Formula, Symmetry, Case, Method, Result, experimental value
K3AcPu2O9, P3m1, -, hybrid DFT (HSE06), calculated energy band gap 2.45 eV, -
La2AcSb3, Immm, -, hybrid DFT (HSE06), calculated energy band gap 0.00 eV, -
LaMg2Sn2, "P4/mmm, No. 123", -, DFT (r2SCAN), ωp 4.01 eV; square root of the mean-square Fermi velocity 6.48 ×10⁵ m/s; ρ0λ product 21.2 ×10⁻¹⁶ Ω m²; smallest principal plasma frequency 3.59 eV; plasma frequency along the direction where it is highest 4.75 eV; ρλ product along the best axis 16.0 ×10⁻¹⁶ Ω m², -
La2Pt4Ge3P, "Pm, No. 6", -, DFT (r2SCAN), E_f -1.06 eV/atom, -
NbRh5Pt6, Immm, -, DFT (r2SCAN), σ_abs/V for a small spherical nanoparticle in water at λ = 400–700 nm 8.6 μm²/μm³; σ_abs/V for a small spherical nanoparticle in water at λ = 700–1350 nm 2.3 μm²/μm³, -
NbMnSi, "P-62m, No. 189", -, DFT (r2SCAN), σ_abs/V for a small spherical nanoparticle in water at λ = 400–700 nm 13 μm²/μm³; σ_abs/V for a small spherical nanoparticle in water at λ = 700–1350 nm 4.8 μm²/μm³, -
Sr3SiH2, "Cmcm, No. 63", -, r2SCAN+rVV10 shifted to the HSE06 gap, a-axis refractive index at 589 nm 2.89; b-axis refractive index at 589 nm 4.58; index of refraction along c at a wavelength of 589 nm 2.81, -
MnRuAs, "Pnma, No. 62", -, DFT (r2SCAN), net magnetization 0.00 μB per atom, "MnRuAs (P-62m): saturation moment per atom = 1.32 μB (powder, saturation magnetization)"
Cs3YAc2S6, "C2/m, No. 12", -, r2SCAN+rVV10, average volume of cesium atoms by Bader partitioning 37.9 Å^3; average volume of yttrium atoms by Bader partitioning 15.1 Å^3; average volume of actinium atoms by Bader partitioning 25.2 Å^3; average volume of sulfur atoms by Bader partitioning 35.3 Å^3, -
Ti3Pd4Al2, "C2/m, No. 12", -, DFT (r2SCAN), ωp 2.22 eV; square root of the mean-square Fermi velocity 2.30 ×10⁵ m/s; ρ0λ product 25.1 ×10⁻¹⁶ Ω m²; smallest principal plasma frequency 1.78 eV; plasma frequency along the direction where it is highest 2.50 eV; ρλ product along the best axis 21.6 ×10⁻¹⁶ Ω m², -
La5As4Te, "C2/m, No. 12", -, r2SCAN+rVV10, reflectance at 450 nm 32 %; reflectance at 550 nm 32 %; reflectance at 633 nm 34 %; reflectance at 650 nm 34 %, -
CaLa2FeO6, "C2/m, No. 12", -, r2SCAN+U shifted to the HSE06 gap, "index of refraction at 49° to the a-axis for a wavelength of 589 nm 2.15; refractive index at 589 nm nearly normal to the ac plane 2.39; refractive index (589 nm, 18° from c) 2.48", -
MnNi5Sb, "P4/mmm, No. 123", -, DFT (r2SCAN), ρλ product along the least favorable axis 14.3 ×10⁻¹⁶ Ω m²; spin polarisation of the current 55 %, -
Ba3Pd4Bi2As2, "P-3m1, No. 164", -, r2SCAN+rVV10, wavelength of the dip in R(λ) 610 nm; reflectance R(λ_dip) 39 %, -
A-site-ordered perovskite LaCu3Cr4O12, -, -, DFT (r2SCAN), Néel temperature 333 K; magnetic transition temperature (MFA) 438 K; Curie-Weiss temperature θCW -473 K; magnon band width 97 meV; fastest spin-wave speed 33 km/s, "Néel temperature = 220 K (quadruple perovskite, coincides with Cu-Cr charge transfer)"
V3Cr2Pd, P4/mmm, -, DFT (r2SCAN), wavelength of the dip in R(λ) 580 nm; reflectance R(λ_dip) 53 %, -
La4Ir3, "I-43d, No. 220", -, DFT (r2SCAN), interband ε2 at 0.5 eV 49; interband ε2 at 0.75 eV 32; interband ε2 at 1 eV 29; interband ε2 at 1.25 eV 29; interband ε2 at 1.5 eV 25; interband ε2 at 2 eV 20, -
chalcopyrite LiInTe2, -, -, r2SCAN with spin–orbit coupling, valence-band split-off energy 0.83 eV; spin-orbit-induced spin splitting in the valence band 0.00 meV; valence-band spin-splitting coefficient α 0.12 eV Å; conduction band spin-splitting energy 0.00 meV; linear spin-splitting coefficient of the conduction band 0.06 eV Å, -
RbMgAsCl6, "P312, No. 149", -, r2SCAN with spin–orbit coupling, spin-orbit-induced spin splitting in the valence band 14 meV; conduction band spin-splitting energy 170 meV, -
K2WO3S, "C2/m, No. 12", -, DFT (r2SCAN), VB1–VB2 splitting 0.22 eV, -
Mg5SnO4(BO3)2, C2/m, -, r2SCAN with spin–orbit coupling, spin-orbit-induced spin splitting in the valence band 0.00 meV; valence-band spin-splitting coefficient α 0.00 eV Å; conduction band spin-splitting energy 0.00 meV; linear spin-splitting coefficient of the conduction band 0.00 eV Å, -
InSbTe2, P21/m, -, r2SCAN+rVV10, interband ε2 at 3 eV 15; interband ε2 at 5 eV 3.9, -
B2 NpAs, -, -, DFT (r2SCAN), density of states at the Fermi level 0.89 per eV per atom, -
Ni5Si2P3, "Pbca, No. 61", -, DFT (r2SCAN), ωp 2.52 eV; square root of the mean-square Fermi velocity 3.18 ×10⁵ m/s; ρ0λ product 26.6 ×10⁻¹⁶ Ω m²; smallest principal plasma frequency 1.68 eV; plasma frequency along the direction where it is highest 3.29 eV; ρλ product along the best axis 17.1 ×10⁻¹⁶ Ω m², -
Sr2Au3Ge, "Pmm2, No. 25", -, DFT (r2SCAN), reflectance at 450 nm 44 %; reflectance at 550 nm 45 %; reflectance at 633 nm 48 %; reflectance at 650 nm 49 %, -
Pd3PtIn2, "Cmmm, No. 65", -, DFT (r2SCAN), closest Pd–In contact distance 2.74 angstrom; closest Pt–In contact distance 2.81 angstrom, -
C16H8BrClF3NO, "P-1, No. 2", -, r2SCAN+rVV10, distance to the convex hull 292 meV per atom; cohesive energy 5.27 eV/atom; mass density 1.91 g/cc, -
YCuTe2, "P3m1, No. 156", -, r2SCAN+rVV10, average QTAIM charge of Y 1.82 e; average QTAIM charge of Cu 0.21 e; average QTAIM charge of Te -1.01 e, -
YInSn, "Cmcm, No. 63", recoil-free γ-ray resonance absorption by tin-119, DFT (r2SCAN), δ(Sn) relative to CaSnO3 or SnO2 2.09 mm/s; quadrupole splitting ΔEQ of Sn -1.78 mm/s; zz component of the Sn electric-field-gradient tensor in its principal axis system 19.4 ×10²¹ V/m²; asymmetry parameter η of the Sn EFG tensor 0.80, -
CH3KO4S, P21/c, -, r2SCAN+rVV10, K0 22 GPa, -
CaLaCuGe3, "Fmmm, No. 69", -, DFT (r2SCAN), zz component of the Ca electric-field-gradient tensor in its principal axis system 0.28 ×10²¹ V/m²; asymmetry parameter η of the Ca EFG tensor 0.09; abs(CQ) for Ca 0.274 MHz; highest nuclear quadrupole resonance frequency of calcium 0.059 MHz; zz component of the La electric-field-gradient tensor in its principal axis system -2.05 ×10²¹ V/m²; asymmetry parameter η of the La EFG tensor 0.12, -
EuCuTeO6, P-31c, -, DFT (r2SCAN), 5d-projected electron count per Eu site in the occupied bands 1.0; DOS-weighted average of E − E_VBM over occupied Eu 5d states -3.26 eV; 4f-projected electron count per Eu site in the occupied bands 6.2; DOS-weighted average of E − E_VBM over occupied Eu 4f states -1.04 eV; 3d-projected electron count per Cu site in the occupied bands 8.9; DOS-weighted average of E − E_VBM over occupied Cu 3d states -3.54 eV, -